Simulation summary

## HfSn2S6, sheet
DFT (PBE) results
hole mass (harmonic mean over directions): 0.418 m_e

## WMoO6 (P4/nmm), F substituting for O (next to 1 W), 1 in 24
WC results
remark: doubtful: it includes the strain energy of another functional's geometry
substitution energy: -1.38 eV

## VSrN₂ (P2₁/c), (010) surface plane, 11.0 Å slab
DFT (PBEsol) results
work function: 2.99 eV

## C49 ZrSi₂, (110) surface plane, 3.6 Å slab
DFT (PBEsol) results
mean distance to the nearest neighbour: 2.455 Å
distance between the film's outermost nuclei: 2.379 Å
shortest distance between two atoms: 2.358 Å

## AgCs₂SbCl₆ double perovskite (Fm3̄m)
PBEsol+D3 results
volume: 28.8 Å³ per atom
experimental value: volume 30.32 Å³/atom (213 K, diffraction)

## Zn₈SeS₆O (F4̄3m)
MACE-MPA-0 (machine-learned potential) results
formation energy: -0.84 eV per atom

## NiCoGeSi (P2₁), (100) surface plane, 9.2 Å slab
r2SCAN meta-GGA results
work function: 4.79 eV

## AlH₃ (Pnnm)
PBEsol+D3(BJ) results
formation energy: -0.05 eV per atom
experimental value: formation enthalpy -7.1 kJ/mol (powder, DSC)